First-principles data

crystal, symmetry, case, theory, result, expt.
copper gallium oxide, R3m, -, SevenNet-l3i5 (machine-learned potential), Hill shear modulus 18.59 GPa; Hill Young's modulus EH 52.53 GPa; C11 132.8 GPa; C12 85.29 GPa; C13 86.11 GPa; C33 127.7 GPa, -
indium gallium aluminum phosphide (InGaAlP3), Cm, "-4.5% uniaxial strain along [010], other dimensions held", GW (G0W0 from PBE), calculated direct band gap 1.889 eV, -
calcium niobium tin oxide (Ca2NbSnO6), Pmm2, -, PBE, volumetric mass density 4.662 g cm⁻³; avg. NN distance rNN 2.088 angstrom; lattice parameter a 4.073 angstrom; b-axis lattice constant 8.132 angstrom; c 4.170 angstrom; avg. NN distance at the Nb site (5 neighbors) 2.001 angstrom, -
ice VIII (water), -, -, PBE+D3(BJ), calculated direct band gap 5.545 eV, "H2O (ice, P63/mmc): optical gap = 7.4 eV (ultraviolet absorption edge)"
Sc3LaB, Pm-3m, -, RPBE, electronic density of states near the Fermi level (within about 0.2 eV) 1.533 states/eV per atom, -
yttrium indium nitride (YInN2), C2/m, -, PBEsol, cell volume per atom 13.5 A^3/atom, -
TiCoGe2, Pmn21, -, AM05, electronic density of states near the Fermi level (within about 0.2 eV) 0.590 states/eV per atom, -
zinc cadmium tungsten oxide (ZnCdW2O8), P2, -1.6% uniaxial strain along [100], PBE, cell volume per atom 12.3 A^3/atom, -
Zr-Sn compound Zr3Sn, Fm-3m, -, PW91, cell volume per atom 22.3 A^3/atom, Zr3Sn (Pm-3n): volume = 22.31 Å³/atom (diffraction)
lanarkite-type dilead molybdate, -, +2% uniaxial strain along [100], optB88-vdW, E_strain 0.788 meV atom⁻¹; uniaxial stress (tension positive) 0.941 GPa, -
Cd3SeTe2, Imm2, +0.75% biaxial strain in the (010) plane, PBEsol, calculated E_gap 0.51 eV, -
K3Sb2Cl9, P321, -, r2SCAN, calculated direct band gap 2.917 eV, -
samarium iron aluminum sulfide (Sm3FeAlS7), P63, -, PBE, lattice parameter a 9.791 angstrom; c 6.165 angstrom, -
indium aluminum phosphide (In3Al2P5), I-4m2, -, r²SCAN+D4, hole eff. mass (directional harmonic avg.) 0.277 m₀, -
tantalum niobium phosphide (TaNb3P4), Pmm2, -, PBEsol, cell volume per atom 16.0 A^3/atom, -
Mo-Co-Ni compound Mo2Co2Ni, I4/mmm, +0.75% biaxial strain in the (110) plane, CHGNet 0.3.0 (machine-learned potential), E_strain 0.610 meV atom⁻¹; ⟨σ∥⟩ (tension positive) 0.843 GPa, -
Mg3SSeTe, P3m1, -, HSE06@PBE, calculated E_gap 2.17 eV, -
tantalum tungsten nitride (TaW2N3), P-6m2, +1% biaxial strain in the (0001) plane, PBE, cell volume per atom 10.7 A^3/atom, -
paratellurite (tellurium dioxide), -, -, PBE+D3(BJ), calculated E_gap 2.88 eV, optical gap = 3.75 eV (α)
BaCaTi2O6, P4/mmm, +1.5% biaxial strain in the (110) plane, MACE-MPA-0 (machine-learned potential), cell volume per atom 12.7 A^3/atom, -
Si3C2Ge, Imm2, +1.6% uniaxial strain along [100], LAK, electronic density of states near the Fermi level (within about 0.2 eV) 0.122 states/eV per atom, -
WSSe, -, "ultrathin sheet, +1.5% biaxial strain in its plane", GFN1-xTB (tight binding), frequency of the lowest Γ-point optical mode (negative values denote imaginary frequencies) 209.2 cm^-1, -
calcium lithium oxide (CaLiO2), P4/mmm, -, PBE+D4, cell volume per atom 11.7 A^3/atom, -
Zr-Os compound ZrOs2, P63/mmc, -, LDA, electronic density of states near the Fermi level (within about 0.4 eV) 0.906 states/eV per atom, -